{"compound": "ordered PbZr0.5Ti0.5O3", "space_group": "#99", "system": "uniaxial strain ε = -2% along [001]", "method": "DFT-PBE", "lowest optical phonon at the zone centre (negative if imaginary) [cm⁻¹]": 42.39, "mean electronic relative permittivity": 6.288, "long-wavelength refractive index (mean over directions)": 2.507, "birefringence (extraordinary less ordinary index)": -0.086, "experiment": "PbZr0.5Ti0.5O3 (alloy, P4mm): refractive index 2.54 (film, ellipsometry at 633 nm); PbZr0.5Ti0.5O3 (perovskite, P4mm): electronic permittivity 5.64 (film, spectroscopic ellipsometry)"}